DFT results

InNi2Sb (space group P4/mmm) was studied in PET-OMat-S (machine-learned potential), where its cell volume per atom equals 16.3 Å³ per atom.
Within PBEsol, AsBr2Ge2Rb (space group P-6m2) is found to have a crystal density of 4.734 g/cm3, a nearest-neighbor distance averaged over all atoms of 2.954 Å, an a-axis length of 4.013 Å, a c lattice constant of 11.71 Å and an average nearest-neighbor distance at the 7-coordinate Ge site of 2.935 Å.
Within r²SCAN, Cs2K2Fe3O6 (space group C2/m) is found to have a magnetic moment of 0.00 Bohr magnetons per atom.
Within r²SCAN, GeSSnTe (space group P4/mmm) (under 1 GPa) is found to have an a-axis length of 4.120 Å, a c lattice constant of 6.000 Å, a crystal density of 5.722 g/cm3, a nearest-neighbor distance averaged over all atoms of 2.913 Å, a smallest first-neighbour distance of tellurium of 2.913 Å and a longest Te–X distance (X = first-shell neighbor) of 3.000 Å.
Within PBEsol, Al6BaHfNi4 (space group P6/mmm) is found to have a mean density of states in a window of roughly ±0.4 eV centred on EF of 0.586 states/eV per atom.
Within PBE, Co3NiSi8 (space group Cmmm) ((010) in-plane biaxial strain of +2%, no out-of-plane cell relaxation) is found to have a mean density of states in a window of roughly ±0.4 eV centred on EF of 0.294 states/eV per atom and an avg. in-plane stress (+ = tension) of 6.786 GPa.
BiScO3 (space group R3c) was studied in SCAN (remark: doubtful: it includes the strain energy of another functional's geometry), where its relative energy vs. the P4mm polymorph equals -102.8 meV/atom.
Within PBE, cubic Ag2O (space group Pn-3m) (remark: without LO-TO splitting) is found to have a maximum zone-center phonon frequency (no LO-TO splitting) of 514 cm⁻¹. In the lab, it shows a highest zone-centre phonon of 540 cm⁻¹ (powder, 300 K, far-infrared absorption).
CoGe4Ni2Ru (space group Pm) (-1.5% biaxial strain parallel to (001)) was studied in PBEsol, where its mean density of states in a window of roughly ±0.4 eV centred on EF equals 0.411 states/eV per atom, its strain energy equals 5.897 meV/atom and its avg. in-plane stress (+ = tension) equals -4.825 GPa.
Within PBEsol, GaP5Sr6 (space group P6_3/mcm) is found to have a formation energy from the elements of -1.02 eV atom⁻¹.
CdPbTe2 (space group P3m1) was studied in PBEsol, where its computed minimum direct band gap equals 1.291 eV.
Within PET-OMat-S (machine-learned potential), YVO3 (space group P63/mmc) is found to have a relative energy vs. the Pnma polymorph of 89.21 meV/atom.